U(HPO3)2 (P-3m1) by the Hubbard-I limit (on PBEsol, with multiplets scaled as the lanthanides' are) -> valency of the f-element ion within the Hubbard-I approximation 4, energy to transfer an electron from the valence band to the f shell (Hubbard-I) 3.4 eV
Ce2Mo3O12 (C2/c) by the Hubbard-I limit (on PBEsol, with multiplets scaled to measurement) -> valency of the f-element ion within the Hubbard-I approximation 3, energy to transfer an electron from the valence band to the f shell (Hubbard-I) 7.1 eV
Pr2ScGaO6 (P2_1/c) by the Hubbard-I limit (on PBEsol, with multiplets scaled to measurement) -> valency of the f-element ion within the Hubbard-I approximation 3, energy to transfer an electron from the valence band to the f shell (Hubbard-I) 5.5 eV